DFT-r2SCAN gives B2 TiRu (space group Pm-3m) (at 10 gigapascals) a volume of 14 Å³ per atom. In the lab, TiRu (Pm-3m) at ambient pressure shows a volume of 14.42 Å³/atom (diffraction).

DFT-PBEsol predicts that trigonal ordered Ga0.5Al0.5Bi (space group P3m1) (+2% biaxial strain parallel to (0001)) has a volume of 33 Å³ per atom.

MACE-MPA-0 (machine-learned potential) predicts that ZnAl2O4 spinel (space group Fd-3m) (-3% biaxial strain parallel to (001)) has a volume of 10 Å³ per atom. When unstrained ZnAl2O4 (Fd-3m) is measured, the volume is 9.44 Å³/atom (diffraction).

SevenNet-0 (machine-learned potential) gives monoclinic Hf2Zr3Ti2N7 (space group C2/m) (under uniaxial strain of -2% in the [001] direction) a volume of 11 Å³ per atom.

DFT-PBEsol gives HfMoN2 (space group P-3m1) (+2.25% uniaxial strain along [1-100]) a volume of 11 Å³ per atom.

optB88-vdW gives Cu6SnGa (space group Pmm2) a volume of 14 Å³ per atom.

EAM (force field) gives FeCoPd (space group P3m1) (+1% uniaxial strain along [0001]) a volume of 13 Å³ per atom.

PET-OMat-S (machine-learned potential) gives 6H-SiC (space group P63mc) (started as P63mc (form 2)) a volume of 10 Å³ per atom. Experiment gives SiC (P63mc) a volume of 10.36 Å³/atom (6-layer polytype, diffraction).

PBE+D3(BJ) gives hexagonal TaWMo2Se8 (space group P-6m2) (-1.6% biaxial strain parallel to (0001)) a volume of 20 Å³ per atom.

DFT-PBEsol gives fcc Ir (space group Fm-3m) a volume of 14 Å³ per atom. When Ir (Fm-3m) is measured, the volume is 14.15 Å³/atom (diffraction).

GFN1-xTB (tight binding) predicts that orthorhombic Ga2AlAs3 (space group C222) has a volume of 23 Å³ per atom.

r²SCAN+D3(BJ) gives hexagonal InB2N3 (space group P-6m2) a volume of 12 Å³ per atom.

DFT-PBEsol predicts that hexagonal TaNb2C3 (space group P-6m2) has a volume of 13 Å³ per atom.

vdW-DF-cx gives AlCl3 (space group R-3c) a volume of 20 Å³ per atom. Experimentally, AlCl3 (C2/m) has a volume of 22.09 Å³/atom (diffraction).

PET-MAD-S 1.6 (machine-learned potential) gives rhombohedral CuIn (space group R-3m) a volume of 18 Å³ per atom.

GFN1-xTB (tight binding) predicts that trigonal NbWS2Se2 (space group P3m1) (-0.8% biaxial strain parallel to (0001)) has a volume of 17 Å³ per atom.

DFT-PBE predicts that rhombohedral Ga5AlN6 (space group R3) (under uniaxial strain of +0.8% in the [0001] direction) has a volume of 12 Å³ per atom.

rigid-ion Morse (force field) gives GeSiO4 (space group C2/m) a volume of 9 Å³ per atom.

DFT-PBE gives 6H-ZnS (initially P63mc, polymorph 2) a volume of 20 Å³ per atom. In the lab, ZnS (10-layer polytype, P63mc) shows a volume of 19.76 Å³/atom (diffraction).

DFT-PBE gives hexagonal CaGa2P2 (space group P6_3/mmc) (at 3 gigapascals) a volume of 21 Å³ per atom.

DFT (LDA) predicts that Mg2ZnO3 (space group P3m1) (P3m1 order with 33% unlike pairs) has a volume of 11 Å³ per atom.

DFT-PBE gives trigonal TiO2 (space group P3_121) a volume of 20 Å³ per atom. As measured, TiO2 (P42/mnm) has a volume of 10.41 Å³/atom (diffraction).

CHGNet 0.3.0 (machine-learned potential) gives Ti2MnFe (space group P4/mmm) (+0.75% biaxial strain in the (001) plane) a volume of 13 Å³ per atom.

PET-OMat-S (machine-learned potential) gives ScInAl2N4 (space group Pm) (+1.2% uniaxial strain along [010]) a volume of 13 Å³ per atom.